Computed values

formula; symmetry; system; method; result; observed
antifluorite sodium sulphide; Fm-3m; (110) biaxial strain, ε = -3%; PBEsol; "polycrystalline shear modulus in the Voigt-Reuss-Hill approximation 19.01 GPa; isotropic Young's modulus in the Voigt–Reuss–Hill (VRH) scheme 48.31 GPa; strain energy 8.734 meV per atom; average in-plane normal stress (+ tensile, − compressive) -1.994 GPa; Poisson's ratio ν_H in the Hill approximation 0.270"; -
InAl2N3; P3m1; -; PBEsol; "polycrystalline shear modulus in the Voigt-Reuss-Hill approximation 85.00 GPa; isotropic Young's modulus in the Voigt–Reuss–Hill (VRH) scheme 219.1 GPa; C11 306.9 GPa; C12 107.2 GPa; C13 88.19 GPa"; -
Y3AgIr2; P-3m1; -; PET-OMAD-S (machine-learned potential); "polycrystalline shear modulus in the Voigt-Reuss-Hill approximation 39.42 GPa; isotropic Young's modulus in the Voigt–Reuss–Hill (VRH) scheme 105.8 GPa; largest normal-mode wavenumber at the simulation cell's Brillouin-zone center 190.1 cm^-1; E_mix (ref. YIr and YAg, both Pm-3m) -36.72 meV per atom; Poisson's ratio ν_H in the Hill approximation 0.343; longitudinal wave velocity of the polycrystalline aggregate 3.988 km/s"; -
α-cesium chloride; -; -; LDA; "polycrystalline shear modulus in the Voigt-Reuss-Hill approximation 14.30 GPa; isotropic Young's modulus in the Voigt–Reuss–Hill (VRH) scheme 36.04 GPa; C11 44.64 GPa; C12 15.23 GPa; C44 14.03 GPa"; shear modulus = 10.14 GPa (CsCl type, 286 K, Hill average from single-crystal constants, ultrasonic pulse), Young's modulus = 25 GPa, C11 = 36.4 GPa (cubic, 298 K), C12 = 9.2 GPa (CsCl structure, single crystal, 298 K, adiabatic, ultrasonic), C44 = 8.04 GPa (CsCl type, single crystal, 298 K)
α-beryllium sulphate; -; (001) biaxial strain, ε = +2%; PBEsol; "polycrystalline shear modulus in the Voigt-Reuss-Hill approximation 31.91 GPa; isotropic Young's modulus in the Voigt–Reuss–Hill (VRH) scheme 70.36 GPa; C11 79.61 GPa; C12 -23.66 GPa; C13 22.31 GPa"; -
carbon (C); Fd-3m; -; PBEsol; "polycrystalline shear modulus in the Voigt-Reuss-Hill approximation 526.0 GPa; isotropic Young's modulus in the Voigt–Reuss–Hill (VRH) scheme 1136 GPa; C11 1069 GPa; C12 141.6 GPa; C44 572.3 GPa"; shear modulus = 535.7 GPa (295 K, Voigt-Reuss-Hill average of measured elastic constants), Young's modulus = 1000 GPa (diamond, 298 K), C11 = 1076 GPa (diamond, single crystal, 293 K, ultrasonic), C12 = 125 GPa (diamond, 300 K), C44 = 578 GPa (single crystal, 300 K)
B3N2P; I-4m2; -; PBE; "polycrystalline shear modulus in the Voigt-Reuss-Hill approximation 249.0 GPa; isotropic Young's modulus in the Voigt–Reuss–Hill (VRH) scheme 568.0 GPa; C11 591.8 GPa; C12 50.32 GPa; C13 132.4 GPa"; -
galena (PbS); Fm-3m; at 3 GPa; LDA; "polycrystalline shear modulus in the Voigt-Reuss-Hill approximation 37.37 GPa; isotropic Young's modulus in the Voigt–Reuss–Hill (VRH) scheme 96.72 GPa; C11 197.8 GPa; C12 18.63 GPa; C44 18.87 GPa; Poisson's ratio ν_H in the Hill approximation 0.294"; "PbS (Fm-3m) at ambient pressure: shear modulus = 34.3 GPa (isotropic-solid value), C12 = 29.8 GPa (300 K), Poisson's ratio = 0.27 (polycrystal, PECS sintered); PbS (galena, Fm-3m) at ambient pressure: Young's modulus = 83.3 GPa, C11 = 124 GPa (298 K), C44 = 25 GPa (single crystal, 298 K)"